{"compound": "orthorhombic Sn5CdO6", "space_group": "Pmm2", "system": "+0.5% equibiaxial strain in (001)", "method": "PBE+D3(BJ)", "volume [Å³/atom]": 17}
{"compound": "monoclinic ordered W0.5Mo0.5Se2", "space_group": "P21/m", "system": "under uniaxial strain of -1.2% in the [100] direction", "method": "DFT-LDA", "volume [Å³/atom]": 20}
{"compound": "rhombohedral magnesium germanium nitride", "space_group": "R3m", "method": "DFT (PBE)", "volume [Å³/atom]": 12}
{"compound": "NbTiO4", "space_group": "Pc", "method": "DFT (PBEsol)", "volume [Å³/atom]": 10}
{"compound": "trigonal TiPtS2Se2", "space_group": "P-3m1", "method": "rev-vdW-DF2", "volume [Å³/atom]": 20}
{"compound": "CuInClBr", "space_group": "Amm2", "method": "optB88-vdW", "volume [Å³/atom]": 23}
{"compound": "K2ClBr", "space_group": "C2/m", "method": "DFT (r2SCAN)", "volume [Å³/atom]": 34}
{"compound": "orthorhombic ordered Si0.5Sn0.5", "space_group": "Imm2", "method": "DFT (PBEsol)", "volume [Å³/atom]": 27}
{"compound": "SrFeCO2", "space_group": "P4/mmm", "method": "DFT (PBE)", "volume [Å³/atom]": 12}
{"compound": "monoclinic VMo3Te2S6", "space_group": "Pm", "method": "rVV10", "volume [Å³/atom]": 21}
{"compound": "LiCl", "space_group": "Pm-3m", "method": "DFT-LDA", "volume [Å³/atom]": 16, "lab value": "LiCl (Fm-3m): volume = 17.00 Å³/atom (diffraction)"}
{"compound": "monoclinic HfSn3S7Se", "space_group": "Pm", "system": "under uniaxial strain of +2% in the [100] direction", "method": "r2SCAN+rVV10", "volume [Å³/atom]": 24}